First-principles data

We ran PET-MAD-S 1.6 (machine-learned potential) on B2 nickel monoaluminide and found that its volume is 12 Å³ per atom. Measurements on NiAl (Pm-3m) find a volume of 11.96 Å³/atom (diffraction).
When ordered WS<sub>1.5</sub>Te<sub>0.5</sub> (Pmc2<sub>1</sub>, No. 26) (-3.6% uniaxial strain along [100]) is calculated with r2SCAN+rVV10 (remark: doubtful), the m<sub>e</sub>* is 0.47 m₀.
When MnHfO3 (R3c) (-0.75% biaxial strain in the (0001) plane) is calculated with PBE, the volume is 12 Å³ per atom.
When HfMoN2 (P-6m2) is calculated with AM05 (remark: doubtful: the average over energy may be far from the value at the Fermi level itself, and can even change the other way), the density of states within about 0.2 eV of the Fermi energy is 0.635 states/eV per atom.
We ran r2SCAN on ordered PtPdGe<sub>0.5</sub>Si<sub>0.5</sub> (Cm, No. 8) (+2.4% uniaxial strain along [010], other dimensions held) and found that its density of states within about 0.4 eV of the Fermi energy is 0.347 states/eV per atom, its strain energy per atom is 6.845 meV atom⁻¹ and its σ (uniaxial, tension positive) is 5.406 GPa.
When CdCoO2 (Cmmm) is calculated with PBEsol, the largest single-site spin moment (m<sub>max</sub>) is 2.454 μB.
We ran LDA on HfWO<sub>4</sub> (Pc, No. 7) (+1% biaxial strain in the (001) plane, other dimensions held) and found that its density of states within about 0.4 eV of the Fermi energy is 0.335 states/eV per atom, its strain energy per atom is 3.834 meV atom⁻¹ and its average in-plane stress (tensile positive) is 5.609 GPa.
We ran PBE+D3(BJ) on NiAs-type molybdenum mononitride (P6<sub>3</sub>/mmc, No. 194) and found that its a-axis length is 2.829 angstrom, its unit-cell edge length c is 5.658 angstrom, its crystallographic density D<sub>x</sub> is 9.313 g cm⁻³, its mean distance to the closest neighbouring atom is 2.161 angstrom and its closest interatomic contact involving molybdenum is 2.161 angstrom. Measurements on MoN (hexagonal) find a density of 9.2 g/cm³ (298 K).
We ran PET-OMat-S (machine-learned potential) on MnFeNi<sub>2</sub> (Imm2, No. 44) and found that its K<sub>0</sub> is 59 GPa.
When cubic caesium lead bromide (Pm-3m, No. 221) is calculated with revPBE+SOC, the volume is 45 Å³ per atom. Experimentally, it has a volume of 40.45 Å³/atom (diffraction).
When ordered Si<sub>0.5</sub>Ge<sub>2.5</sub>N<sub>4</sub> (Pm, No. 6) (+0.75% biaxial strain in the (010) plane) is calculated with LDA, the m<sub>e</sub>* is 0.31 m₀.
When ordered AlP<sub>0.25</sub>As<sub>0.75</sub> (Pmm2, No. 25) is calculated with LDA, the formation energy is -0.5 eV/atom.